DFT results

Q: What does r2SCAN meta-GGA give for intermetallic Fe3Ga [Fm-3m] (at the lattice parameters of Fe3Si)?
A: The DOS within ~0.2 eV of EF is 0.794 states/eV per atom, the avg. Fermi velocity vF is 3.351 10⁵ m/s, the spin polarization near EF is -51.39 % and the maximum local spin moment is 2.466 μB.
In the lab, unstrained Fe3Ga (Fm-3m) shows an ordered moment of 1.7 μB (for Fe).

Q: What does DFT (PBEsol) give for γ-Ca2O4Si (under biaxial strain of +2.4% in the (010) plane, other dimensions fixed)?
A: The strain energy per atom is 9.645 meV/atom and the direction-averaged in-plane stress σip (positive for tension) is 4.839 GPa.

Q: What does SevenNet-0 (machine-learned potential) give for the strontium lead zirconium oxide SrPbZr2O6 [I-42m] (uniaxially strained by +3% along [100], zero transverse strain)?
A: The strain energy per atom is 8.851 meV/atom and the uniaxial stress σ (positive in tension) is 6.389 GPa.

Q: What does DFT (PBE) give for zircon-type BNbO4 (+1.5% [110]/[001] shear strain)?
A: The harmonic average of the effective mass of holes over crystal directions is 1.901 m_e, the strain energy per atom is 0.927 meV/atom and the shear stress is 2.173 GPa.

Task: estimate the PET-OMat-S (machine-learned potential) result for a sheet of GeSSe (-0.8% biaxial strain in its plane).
Answer: strain energy per atom 1.313 meV/atom and mean normal membrane stress (tension positive) -0.743 N/m

Q: What does r2SCAN meta-GGA give for Li5Cl4Br [I4/mmm]?
A: The harmonic average of the effective mass of holes over crystal directions is 1.029 m_e.

Q: What does r2SCAN meta-GGA give for the lutetium yttrium aluminum oxide LuYAl2O6 [R32] (3 GPa)?
A: The average electron effective mass is 1.11 m_e.

Task: estimate the PET-OMat-S (machine-learned potential) result for AsGa2In2P3 [R3m] (+3% uniaxial deformation along [0001]).
Answer: strain energy per atom 7.575 meV/atom and uniaxial stress σ (positive in tension) 3.300 GPa

Q: What does DFT-LDA give for the hafnium niobium nitride Hf5NbN6 [P-3m1]?
A: The volume is 10.9 A^3/atom.

Task: estimate the LDA+U result for the barium lead hafnium oxide BaPbHf2O6 [P4/mmm].
Answer: volume 13.8 A^3/atom

Task: estimate the DFT (PBE) result for intermetallic Co3Ag3Sn2 [Pmm2] (biaxially strained by -2% in the (100) plane).
Answer: DOS within ~0.2 eV of EF 1.055 states/eV per atom, spin polarization near EF -61.39 %, strain energy per atom 4.326 meV/atom and direction-averaged in-plane stress σip (positive for tension) -2.164 GPa

Q: What does r2SCAN meta-GGA give for PdNi [R-3m] (on the lattice of CoNi)?
A: The DOS within ~0.2 eV of EF is 0.821 states/eV per atom, the avg. Fermi velocity vF is 4.546 10⁵ m/s, the spin polarization near EF is -62.03 % and the maximum local spin moment is 0.781 μB.

Task: estimate the DFT (PBEsol) result for Ge3N8Si3 [R3] (-0.75% uniaxial deformation along [0001]).
Answer: a-axis lattice constant 9.388 Å, cell length c 5.712 Å, density 4.733 g/cm3, ⟨dNN⟩ 1.764 Å, smallest first-neighbour distance of silicon 1.732 Å and largest Si–ligand distance in the first coordination shell 1.788 Å

Task: estimate the DFT (PBEsol) result for the tantalum tungsten nitride TaW2N3 [Amm2].
Answer: DOS within ~0.2 eV of EF 0.442 states/eV per atom

Q: What does HSE06@PBE give for a freestanding sheet of gallium selenide GaSe (uniaxial strain of -1% parallel to the shortest primitive vector)?
A: The electron affinity χ is 3.62 eV.

Q: What does PET-OMat-S (machine-learned potential) give for PbSeSn2Te2 [P3m1]?
A: The shear modulus (VRH average) is 13.60 GPa, the Young's modulus E in the Hill approximation is 35.33 GPa, the C11 is 58.45 GPa, the C12 is 19.77 GPa, the C13 is 22.73 GPa and the C33 is 30.19 GPa.

Task: estimate the GLLB-SC result for the cadmium mercury telluride CdHg5Te6 [C2] (under biaxial strain of +3% in the (001) plane, other dimensions fixed).
Answer: harmonic average of the effective mass of holes over crystal directions 0.758 m_e

Task: estimate the DFT-LDA result for the tungsten molybdenum oxide WMoO6 [P21/m].
Answer: calculated band gap 1.01 eV

Q: What does PET-OMat-S (machine-learned potential) give for Al3PAs2 [Imm2] (-1.5% uniaxial strain along [010])?
A: The volume is 22.4 A^3/atom.

Task: estimate the r2SCAN meta-GGA result for intermetallic BaAgBi [P63/mmc] (1.5 GPa).
Answer: lowest optical-branch frequency at the BZ center (negative for an imaginary mode) 35.17 cm⁻¹

Q: What does DFT (PBEsol) give for GePd4Ti [P-6m2] (9 GPa)?
A: The volume is 14.1 A^3/atom.

Task: estimate the PBE+U result for the bismuth ruthenium aluminum oxide Bi2RuAlO6 [R3] (at the lattice parameters of Bi2RuFeO6).
Answer: DOS within ~0.2 eV of EF 0.468 states/eV per atom, spin polarization near EF -90.11 % and maximum local spin moment 0.668 μB

Q: What does r2SCAN meta-GGA give for intermetallic Nb3MoRu4 [Pmmm]?
A: The formation energy from the elements is -0.12 eV atom⁻¹.

Task: estimate the SCAN result for AgPO3 [R3m].
Answer: calculated band gap 1.53 eV